Calculated properties

Compound; Symmetry; Case; Functional; Remark; Result; lab value
LaAgSi; I4₁md; lattice fixed to that of LaZnSi; PBEsol; -; lowest optical-branch frequency at the BZ center (negative for an imaginary mode) 83.61 cm-1; -
Cs₃KLi₂P₂; Pm; strained +3.38% in shear between [001] and [010]; PBEsol; doubtful; "relative permittivity ε_r (electronic contribution, averaged over directions) 6.476; zero-frequency electronic refractive index (directional average) 2.545"; -
Cu₂CdSnSSe₃; Cm; -; PBEsol; -; atomic volume 23.1 Å3/atom; -
LaAg2Ga2; I4/mmm; -; HSE06; without LO-TO splitting; maximum zone-center phonon frequency (no LO-TO splitting) 220 cm-1; -
marcasite-type ruthenium diarsenide; -; -; r2SCAN; -; "unit-cell edge length a 5.436 Å; unit-cell parameter b 6.202 Å; unit-cell edge length c 3.001 Å; ρ_calc 8.236 g/cc; average nearest-neighbor distance ⟨d_NN⟩ 2.456 Å; minimum distance from As to its nearest neighbors 2.456 Å"; a = 5.41, b = 6.17 Å (on the paper's own axes), density 8.25 g/cm³ (marcasite, from X-ray cell)
Cs₂N₃I; P4/mbm; -; SevenNet-l3i5 (machine-learned potential); -; E_form -0.70 eV per atom; -
elemental phosphorus (P); P2/m; under uniaxial strain of +1% in the [010] direction; rVV10; without LO-TO splitting; maximum zone-center phonon frequency (no LO-TO splitting) 443 cm-1; unstrained P (orthorhombic A17 black phosphorus, Cmce): highest zone-centre phonon 467 cm⁻¹ (Raman)
Sn₄GeSi₃; R3m; strained +4.5% in shear between [1-100] and [0001]; r2SCAN; -; lowest optical-branch frequency at the BZ center (negative for an imaginary mode) 30.26 cm-1; -
Ta3In; P4/mmm; -; PET-OMat-S (machine-learned potential); -; E_form 0.06 eV per atom; -
Ga₃AlP₂Bi₂; P3m1; -; PBEsol; -; E_form -0.07 eV per atom; -
Ca₂MnTeO₆; Fm-3m; -; HSE12; not the ground state; largest local magnetic moment (spin contribution) 4.353 μB; -
CsZnTlCl₄; I4mm; -; PBEsol; -; "lowest optical-branch frequency at the BZ center (negative for an imaginary mode) 16.48 cm-1; relative permittivity ε_r (electronic contribution, averaged over directions) 3.540; zero-frequency electronic refractive index (directional average) 1.881; birefringence Δn (n_e − n_o) -0.072"; -
rock salt titanium(IV) carbide; Fm-3m; under uniaxial strain of +1.5% in the [001] direction; PBEsol; -; atomic volume 10.0 Å3/atom; unstrained TiC (Fm-3m): volume 10.13 Å³/atom (diffraction)
CdZn₄S₃Te₂; R3m; -0.75% (11-20) biaxial strain; HSE06; -; "unit-cell edge length a 4.091 Å; unit-cell edge length c 50.05 Å; ρ_calc 4.946 g/cc; average nearest-neighbor distance ⟨d_NN⟩ 2.413 Å; minimum distance from Zn to its nearest neighbors 2.321 Å; maximum first-shell Zn–neighbour separation r_max 2.642 Å"; -
BaCaAg₂AsP; C2/m; -; PBEsol; without LO-TO splitting; maximum zone-center phonon frequency (no LO-TO splitting) 274 cm-1; -
BaRu2Sn; R-3m; -; MACE-MPA-0 (machine-learned potential); -; atomic volume 26.4 Å3/atom; -
ZrWSi; Ima2; -; rSCAN; -; E_form -0.42 eV per atom; -
Z-phase NbCrN; -; under uniaxial strain of +1% in the [001] direction; r2SCAN; -; atomic volume 11.2 Å3/atom; unstrained NbCrN (P4/nmm): volume 11.36 Å³/atom (diffraction)
NbCo₂Zn; Fm-3m; +2.4% (001) biaxial strain; r2SCAN; -; lowest optical-branch frequency at the BZ center (negative for an imaginary mode) 193.3 cm-1; -
Ce₃AlN; Pm-3m; -; PBEsol+SOC; -; "DOS within ~0.2 eV of E_F 2.172 states/eV per atom; largest local magnetic moment (spin contribution) 0.459 μB; maximum absolute m_orb over all atomic sites 0.245 μB"; -
AuYO₂; P6₃/mmc; -; r2SCAN; -; atomic volume 14.4 Å3/atom; -
NaZr2BiTe2; R-3m; -; r2SCAN; -; lowest optical-branch frequency at the BZ center (negative for an imaginary mode) 71.19 cm-1; -
BeZn3At8; C2; -; r2SCAN+D3(BJ); -; "mean Be–neighbor distance (4 nearest neighbors) 2.543 Å; mean Zn–neighbor distance (4 nearest neighbors) 2.716 Å"; -
RbLi₂PBr₆; R-3; -; optB88-vdW; without LO-TO splitting; maximum zone-center phonon frequency (no LO-TO splitting) 362 cm-1; -